Computed values

At the GGA-PBEsol level, PbSn (space group R-3m) (started as CuPt type) shows a volume of 28.3 Å³ per atom. According to DFT-LDA, BGaS₂ (space group P-6m2) (-1.2% equibiaxial strain in (0001)) has an energy relative to the unstrained cell of 4.006 meV/atom and a mean in-plane stress, positive in tension of -2.964 GPa. According to Stillinger-Weber (force field), CdS₃Zn₂ (space group P3m1) (under uniaxial strain of +3% in the [11-20] direction) has a volume of 21.6 Å³ per atom. According to GGA-PBEsol, TiZrN2 (space group P-6m2) has a volume of 10.5 Å³ per atom. At the WC level, lead telluride (space group Pm-3m) shows a density of states within about 0.2 eV of the Fermi level of 0.608 states/eV per atom and a mean Fermi velocity of 6.106 10⁵ m/s. At the PET-OMat-S (machine-learned potential) level, CdIr₄ (space group R-3m) (+0.75% equibiaxial strain in (0001)) shows an energy relative to the unstrained cell of 2.816 meV/atom and a mean in-plane stress, positive in tension of 3.820 GPa. According to r2SCAN+rVV10, CdNbO₇VZn (space group P1) (-3% equibiaxial strain in (001)) (remark: doubtful) has a hole mass (harmonic mean over directions) of 2.546 m_e. According to SevenNet-0 (machine-learned potential), Li₇O₆Ti (space group R3) has an elastic constant C44 of 47.61 GPa, a Poisson's ratio (Hill average) of 0.289, a longitudinal speed of sound in a polycrystal of 7.174 km/s, a transverse speed of sound in a polycrystal of 3.908 km/s and an elastic Debye temperature of 616.4 K. At the WC level, HfTaC2 (space group R-3m) shows a density of states within about 0.2 eV of the Fermi level of 0.280 states/eV per atom and a mean Fermi velocity of 7.484 10⁵ m/s. In experiments on unstrained SiO2 (P42/mnm), the optical gap is 8.75 eV (single crystal, 290 K, optical absorption threshold). According to DFT-LDA, α-quartz silica (space group P3₂21) (-2% equibiaxial strain in (0001)) has a computed smallest direct gap of 7.362 eV. At the HSE06@PBE level, B2NP (space group Cmm2) (at 1.5 GPa) shows a computed band gap of 0.76 eV. According to r2SCAN meta-GGA, FHfN (space group F-43m) has a formation energy of -2.71 eV per atom. At the DFT-LDA level, GeMg₂N₄Si (space group Pc) (under uniaxial strain of +1.5% in the [100] direction) shows a lattice constant a of 5.125 Å, a lattice constant b of 5.343 Å, a lattice constant c of 8.235 Å, a density of 3.856 g/cm³, a mean distance to the nearest neighbour of 1.836 Å and a shortest distance from N to its first shell of neighbours of 1.740 Å. At the GGA-PBE level, Ca2AlNbO6 (space group P4/mmm) (remark: doubtful) shows a hole mass (harmonic mean over directions) of 1.216 m_e. According to GGA-PBEsol, Be₄GaRe (space group F-43m) (under uniaxial strain of +3% in the [111] direction) has a volume of 9.8 Å³ per atom. At the MACE-MPA-0 (machine-learned potential) level, CHf₃N₂ (space group P-3m1) (remark: without LO-TO splitting) shows a highest zone-center phonon frequency of 510 cm⁻¹. At the SevenNet-l3i5 (machine-learned potential) level, AuCoCu₂ (space group F-43m) shows a formation energy of 0.18 eV per atom. According to SevenNet-0 (machine-learned potential), AgH₂KO₂ (space group Pma2) (remark: without LO-TO splitting) has a highest zone-center phonon frequency of 3680 cm⁻¹. At the vdW-DF2 level, BaHfO₆SrZr (space group Pmmm) shows a mean electron effective mass of 0.54 electron masses. According to r2SCAN meta-GGA, a 2D sheet of Bi₃SbSe₃Te₃ (remark: doubtful) has an ionization potential of 5.55 eV. According to PET-OMat-S (machine-learned potential), Cu₂FeSSe₂ (space group P3m1) (under uniaxial strain of +1% in the [11-20] direction) has a volume of 18.5 Å³ per atom. According to PBE+U, MnNaO₈Sn₃ (space group Cm) has a net magnetic moment of 0.31 μB per atom. As measured, SrTiO3 (Pm-3m) has a Poisson's ratio of 0.23, a longitudinal speed of sound of 8.03 km/s (perovskite, isotropic aggregate), a transverse speed of sound of 4.778 km/s (perovskite, cubic, 298 K, Hill average of single-crystal constants, ultrasonic pulse) and a Debye temperature of 689.6 K (perovskite, cubic, 298 K, from elastic constants, Hill average of single-crystal constants, ultrasonic pulse). At the MACE-MPA-0 (machine-learned potential) level, cubic SrTiO3 (space group Pm-3m) (started as Pmmm) shows a Poisson's ratio (Hill average) of 0.242, a longitudinal speed of sound in a polycrystal of 8.003 km/s, a transverse speed of sound in a polycrystal of 4.668 km/s and an elastic Debye temperature of 668.4 K. At the HSE06@PBE level, ordered Mg₀.₅Hg₀.₅Se (space group Pm) (-0.5% equibiaxial strain in (001)) shows a computed smallest direct gap of 1.341 eV. At the MACE-MPA-0 (machine-learned potential) level, Bi3As5 (space group R3m) (remark: doubtful: it relaxed to a cell whose proportions differ from the given one's by over 8%) shows a shear modulus (Hill average) of 13.46 GPa, a Young's modulus (Hill average) of 36.31 GPa, an elastic constant C11 of 72.85 GPa, an elastic constant C12 of 30.94 GPa, an elastic constant C13 of 32.36 GPa and an elastic constant C33 of 40.99 GPa. At the PBE+D3(BJ) level, Ga₃InSe₃Te (space group P3m1) (-2.4% equibiaxial strain in (0001)) shows a volume of 26.2 Å³ per atom. At the vdW-DF-C09 level, Au₃Cd (space group Pm-3m) (remark: doubtful) shows a mean Fermi velocity of 11.61 10⁵ m/s. At the DFT-LDA level, SnSiC2 (space group P63mc) (-1% uniaxial strain along [0001]) shows a computed smallest direct gap of 2.236 eV. Measurements on unstrained Bi2ClLuO4 (P4/mmm) find a volume of 16.18 Å³/atom (diffraction). At the PET-OMat-S+D3(BJ) (machine-learned potential) level, Bi₂ClLuO₄ (space group P4/mmm) (-0.5% equibiaxial strain in (001)) shows a volume of 16.1 Å³ per atom. According to DFT-LDA, SnGeO4 (space group Cmmm) (+2% biaxial strain in the (001) plane) has an energy relative to the unstrained cell of 8.914 meV/atom and a mean in-plane stress, positive in tension of 6.530 GPa. According to MACE-MPA-0 (machine-learned potential), GeMg₂O₂S₂ (space group Cm) has a formation energy of -1.56 eV per atom. According to MACE-MPA-0 (machine-learned potential), stannite-type copper manganese tin sulfide (under uniaxial strain of +0.75% in the [100] direction) has a volume of 20.6 Å³ per atom.